{"compound": "Mg3Zn3S5Se", "space_group": "Cm", "method": "r2SCAN", "volume [Å³/atom]": 21.6}
{"compound": "L12 TiAl3", "space_group": "Pm-3m", "method": "MACE-MPA-0 (machine-learned potential)", "volume [Å³/atom]": 15.5}
{"compound": "Ca2MgAg3", "space_group": "P-3m1", "method": "r2SCAN", "volume [Å³/atom]": 22.8}
{"compound": "MgCaSi", "space_group": "P4/nmm", "lab value": "MgCaSi (Pnma): volume = 22.68 Å³/atom (100 K, diffraction)", "method": "PBEsol", "volume [Å³/atom]": 22.8}